BiMgK (100) surface (space group P4/nmm), 7.3 Å slab; HSE06@PBE; calculated E_g^dir: 0.844 eV; vs expt.: bulk BiMgK (P4/nmm): band gap 0.02 eV (single crystal, 5.2 K, scanning tunnelling spectroscopy)
SnSi4C5 (space group R3m); GFN1-xTB (tight binding); calculated widest DOS gap near the Fermi level E_F: 1.845 eV; calculated energy separation between the highest filled and lowest empty states: 1.845 eV
AlGa7SbP2As5 (space group Pm); r²SCAN (remark: doubtful: it includes the strain energy of another functional's geometry); formation energy referenced to the Pm phases of Ga7AlP3As5 and Ga7AlSb3As5: 11.49 meV atom⁻¹
NbTa2N3 (space group P-6), lead on the tantalum site (3-fold site), 1/12 substitution; LDA (remark: doubtful: it includes the strain energy of another functional's geometry); ΔE_sub: 5.79 eV
IrTiSi2 (100) surface (space group Pmn2_1), 7.8 Å slab; PBEsol; mean NN distance: 2.428 angstrom; distance between the top and bottom atomic planes of the slab: 6.219 angstrom; smallest interatomic separation: 2.298 angstrom
MoW3S8 (space group P-6m2), neutral sulfur-site vacancy (site 3 of 4), cell size N_atoms = 48; PBE+D3(BJ); average outward displacement of the defect's nearest neighbors: -0.046 angstrom; largest displacement magnitude among host-lattice atoms: 0.052 angstrom
SnMg2GeO6 (space group R3); r²SCAN; conduction-band effective mass: 0.34 m₀
NbAlO4 (space group Pbcn), neutral oxygen self-interstitial, 48-atom cell, chemical potentials of the pure elements; MACE-MPA-0 (machine-learned potential); E_f: 2.36 eV
beta-TaNO (010) surface, 7.6 Å slab; PBE; EA: 2.61 eV
monoclinic Nb6C5 (space group C2/m), B substituting for C (site 1 of 3), 6.67% B; PBE; D(E) averaged from about 0.4 eV below to about 0.4 eV above E_F: 0.312 states/eV per atom
SiGe3 (space group P3m1); r²SCAN; enthalpy of mixing ΔH_mix with respect to pure P63/mmc silicon and P63/mmc germanium: 9.247 meV atom⁻¹
Mo3CrN4 (space group P-3m1), (10-10) surface, 4.9 Å film; r²SCAN (remark: doubtful); vacuum work function: 4.84 eV
KSbS2 (001) surface (space group C2/c), 14.6 Å slab; PBE0@PBE; calculated bandgap energy: 2.77 eV; vs expt.: bulk KSbS2 (C2/c): band gap 1.67 eV (polycrystal, 300 K, database entry flagged as not calculated)
TaZrB2 (space group R-3m), neutral zirconium-on-tantalum antisite defect, cell size N_atoms = 28; PBE; average outward displacement of the defect's nearest neighbors: 0.060 angstrom; largest displacement magnitude among host-lattice atoms: 0.061 angstrom
Co6FeMn (space group Pmm2); PBE (remark: doubtful); cell length a: 2.494 angstrom; b-axis length: 4.020 angstrom; cell length c: 8.684 angstrom
SrAu2 (space group P6/mmm), (11-20) surface, 9.6 Å film; WC; vacuum work function: 3.34 eV
GeSi13 (space group R3m), neutral silicon-site vacancy (site 9 of 13), supercell of 42 atoms, under silicon-rich conditions; PBEsol (remark: doubtful: it includes the strain energy of another functional's geometry); E_f: 3.51 eV
GeSb2Te4, 2D sheet; HSE06@PBE (remark: doubtful); IP: 4.68 eV
CoBaO2 (space group P3_121); HSE06; largest single-site spin moment (m_max): 2.356 μ_B
PbSnMgBr6 (space group P312); r²SCAN; direction-averaged optical dielectric constant: 4.623; direction-averaged n(0): 2.150
VZrC2 (space group P4/mmm), boron on the carbon site (next to 4 V and 2 Zr), 1/16 substitution; PET-OMAD-S (machine-learned potential); ΔE_sub: 0.15 eV
face-centered cubic Ag; PBEsol; D(E) averaged from about 0.4 eV below to about 0.4 eV above E_F: 0.277 states/eV per atom; G_VRH: 35.59 GPa; polycrystalline Young's modulus (Hill): 97.10 GPa; second-order elastic constant C11: 144.6 GPa; second-order elastic constant C12: 106.6 GPa; second-order elastic constant C44: 54.09 GPa; vs expt.: shear modulus 30.3 GPa (fcc), Young's modulus 78 GPa, C11 122 GPa (fcc), C12 93.4 GPa (A1, single crystal, 298 K, adiabatic), C44 46.1 GPa (A1, single crystal, 298 K, adiabatic)
Rb5KF6 (space group C2/m); PBEsol; transverse elastic wave velocity in the polycrystal: 1.999 km/s; Debye temperature Θ_D from the average sound velocity: 238.6 K
Y2CO (space group R-3m), (10-10) surface, 6.0 Å film; PBE; D(E) averaged from about 0.2 eV below to about 0.2 eV above E_F: 0.470 states/eV per atom